{"formula": "HfSiC2", "sg": "P63mc", "case": "P3m1-type order, 50% pairs of dissimilar atoms", "xc": "MACE-MPA-0 (machine-learned potential)", "volume [A^3/atom]": 13.5}
{"formula": "tetragonal strontium stannate", "sg": "I4/mcm", "xc": "GGA-PBE", "volume [A^3/atom]": 13.7, "experiment": "SrSnO3 (Pnma): volume 13.07 Å³/atom (diffraction)"}
{"formula": "Ti3SnO4", "sg": "Imm2", "xc": "GGA-PBEsol", "volume [A^3/atom]": 11.3}
{"formula": "SiRu", "sg": "R-3m", "xc": "GGA-PBEsol", "volume [A^3/atom]": 12.9}
{"formula": "Ba2AsSbS6", "sg": "Fm-3m", "xc": "DFT-LDA", "volume [A^3/atom]": 23.6}
{"formula": "ilmenite-type ZnSnO3", "sg": "R-3", "xc": "SevenNet-0 (machine-learned potential)", "volume [A^3/atom]": 11.9}
{"formula": "MoSeTe", "sg": "R3m", "xc": "SevenNet-0+D3(BJ) (machine-learned potential)", "volume [A^3/atom]": 22.3}
{"formula": "Ga3AlAs4", "sg": "R3m", "case": "+1.5% axial strain in the [1-100] direction", "xc": "PET-OMat-S (machine-learned potential)", "volume [A^3/atom]": 23.9}
{"formula": "HgZnSSe", "sg": "P3m1", "case": "-1.2% biaxial strain parallel to (10-10)", "xc": "Stillinger-Weber (force field)", "volume [A^3/atom]": 23.6}
{"formula": "PtNi3Ge4", "sg": "P4/mmm", "case": "pressure: 10 GPa", "xc": "GGA-PBEsol", "volume [A^3/atom]": 12.6}
{"formula": "Sn3Si3C4Ge2", "sg": "P3m1", "xc": "DFT-LDA", "volume [A^3/atom]": 16.3}
{"formula": "Sr2AsNbO6", "sg": "P4/mmm", "xc": "SevenNet-l3i5 (machine-learned potential)", "volume [A^3/atom]": 13.6}
{"formula": "β-lithium aluminide", "sg": "Fd-3m", "case": "+1% axial strain in the [001] direction", "xc": "PET-OMAD-S (machine-learned potential)", "volume [A^3/atom]": 15.8}
{"formula": "Bi (bismuth)", "sg": "I41/amd", "xc": "PET-OMat-S (machine-learned potential)", "volume [A^3/atom]": 34.7, "experiment": "Bi (R-3m): volume 35.38 Å³/atom (diffraction)"}
{"formula": "In2Al3PAs4", "sg": "Cm", "xc": "PBE+D3(BJ)", "volume [A^3/atom]": 24.4}
{"formula": "Ni2Si (dinickel silicide)", "sg": "P-62m", "case": "pressure: 5 GPa", "xc": "PET-MAD-S 1.6 (machine-learned potential)", "volume [A^3/atom]": 10.4, "experiment": "Ni2Si (P63/mmc) at ambient pressure: volume 10.22 Å³/atom (diffraction)"}